First-principles data

## cubic SnNb3 [Pm-3m, cubic]
SCAN results
volume per atom: 19 Å³ per atom
experimental value: SnNb3 (Pm-3n): volume 18.42 Å³/atom (diffraction)

## monoclinic NaAuTe4 [P2/c, monoclinic]
MACE-MPA-0 (machine-learned potential) results
remark: doubtful: it relaxed to a cell whose proportions differ from the given one's by over 8%
formation energy: -0.3 eV per atom

## cubic InTa4Te4Se4 [F-43m, cubic]
r2SCAN meta-GGA results
remark: doubtful: the average over energy may be far from the value at the Fermi level itself, and can even change the other way
near-Fermi-level density of states (DOS, window half-width ≈ 0.4 eV): 0.602 states/eV per atom

## hexagonal MoTaS4 [P-6m2, hexagonal], +3% isotropic strain within the (0001) plane
PBE+D3(BJ) results
calculated energy gap: 0.0 eV

## beta-Zr [Im-3m]
AM05 results
near-Fermi-level density of states (DOS, window half-width ≈ 0.2 eV): 1.768 states/eV per atom
⟨vF⟩: 3.856 10⁵ m/s

## tetragonal MnTl2SiO5 [P4/nmm, tetragonal]
PBE+U results
lattice constant a: 6.933 Å
cell parameter along the c axis: 5.464 Å

## orthorhombic HfGeTi2O8 [Pmm2, orthorhombic]
rev-vdW-DF2 results
orientationally averaged effective hole mass (harmonic average): 2.093 m_e

## SrZrI2 [P-3m1]
DFT (PBEsol) results
formation energy: -0.8 eV per atom

## trigonal GeSi3 [P3m1, trigonal], +1.5% isotropic strain within the (0001) plane
r2SCAN meta-GGA results
orientationally averaged effective hole mass (harmonic average): 0.203 m_e
strain-induced change in total energy: 6.424 meV per atom
mean in-plane stress (negative in compression): 3.296 GPa

## monoclinic Hg5CdS6 [Pm, monoclinic], -1.5% isotropic strain within the (001) plane
PET-OMat-S (machine-learned potential) results
strain-induced change in total energy: 3.343 meV per atom
mean in-plane stress (negative in compression): -1.355 GPa

## TiSnS3Se [P3m1]
PBE+D3(BJ) results
volume per atom: 21 Å³ per atom

## V2SnS6, ultrathin sheet, lattice fixed to that of SnPt2S6
WC results
maximum atom-resolved spin moment: 0.640 Bohr magnetons

## rhombohedral Al2GaScO6 [R3, rhombohedral]
DFT (PBEsol) results
volume per atom: 9 Å³ per atom

## CuBi2S4, sheet, on the lattice of MnBi2S4
DFT (PBE) results
near-Fermi-level density of states (DOS, window half-width ≈ 0.2 eV): 0.550 states/eV per atom

## hexagonal GaAu2 [P63/mmc, hexagonal]
DFT (PBE) results
remark: doubtful: it includes the strain energy of another functional's geometry
formation energy: -0.1 eV per atom

## monoclinic Ni2IrGeSi2 [Pm, monoclinic]
SCAN results
remark: doubtful: it includes the strain energy of another functional's geometry
formation energy: -0.4 eV per atom

## HAlO2, ultrathin sheet, uniaxial strain εyy = -1.2%, y in-plane and ⊥ shortest lattice vector
r²SCAN+D4 results
conduction band minimum below the vacuum level: 1.0 eV

## LiV2O4 [Fd-3m]
DFT (PBEsol) results
volume per atom: 10 Å³ per atom
experimental value: volume 10.00 Å³/atom (295 K, diffraction)

## orthorhombic NiCoGeSi [Pmmm, orthorhombic], pressurized to 3 GPa
DFT (PBEsol) results
near-Fermi-level density of states (DOS, window half-width ≈ 0.2 eV): 0.570 states/eV per atom
⟨vF⟩: 4.648 10⁵ m/s

## LiBeAs [P4/nmm]
DFT (PBE) results
static k value: 16

## tetragonal Au4V [I4/m, tetragonal], +2.4% equibiaxial strain in (110), other strain components zero
DFT (PBE) results
⟨dNN⟩: 2.889 Å
minimum distance from V to its nearest neighbors: 2.907 Å
distance from V to its farthest first-shell neighbor: 2.972 Å

## rhombohedral AlGa [R-3m, rhombohedral]
DFT (PBEsol) results
volume per atom: 17 Å³ per atom

## monoclinic Sn2CuAu [C2/m, monoclinic]
SCAN results
calculated energy gap: 0.0 eV

## rhombohedral AgNaClBr [R3m, rhombohedral], -1.5% isotropic strain within the (0001) plane
DFT (PBEsol) results
lattice constant a: 3.996 Å
cell parameter along the c axis: 19.49 Å
mass per unit volume: 4.550 g/cm³
⟨dNN⟩: 2.779 Å
minimum distance from Na to its nearest neighbors: 2.779 Å
distance from Na to its farthest first-shell neighbor: 2.947 Å

## rhombohedral AlGa2LuSe6 [R3, rhombohedral]
revPBE+D3(BJ) results
remark: doubtful: it includes the strain energy of another functional's geometry
formation energy: -0.8 eV per atom

## LaNiGe2O7 [Cmme]
r2SCAN meta-GGA results
maximum atom-resolved spin moment: 1.820 Bohr magnetons

## Ti2VCu3 [P3m1], at 2 GPa
AM05 results
near-Fermi-level density of states (DOS, window half-width ≈ 0.2 eV): 0.919 states/eV per atom

## rhombohedral BiCuTe2 [R-3m, rhombohedral]
r2SCAN meta-GGA results
volume per atom: 27 Å³ per atom

## hexagonal In2ScP2Sb [P-6m2, hexagonal]
PBE+D3(BJ) results
near-Fermi-level density of states (DOS, window half-width ≈ 0.2 eV): 0.361 states/eV per atom

## TiNbN2 [P4/mmm], -2.4% biaxial strain in the (001) plane
DFT (PBEsol) results
lattice constant a: 2.974 Å
cell parameter along the c axis: 4.333 Å
mass per unit volume: 7.311 g/cm³
⟨dNN⟩: 2.103 Å
minimum distance from N to its nearest neighbors: 2.103 Å
distance from N to its farthest first-shell neighbor: 2.167 Å

## Hf5Zr2N7 [C2/m]
DFT (PBE) results
lattice constant a: 14.04 Å
lattice parameter b: 3.212 Å
cell parameter along the c axis: 7.902 Å
mass per unit volume: 11.79 g/cm³
⟨dNN⟩: 2.256 Å
β angle of the conventional unit cell: 112.0 deg

## cubic AgCuNi2 [F-43m, cubic]
r²SCAN+rVV10 results
net magnetic moment μ: 0.2 μB per atom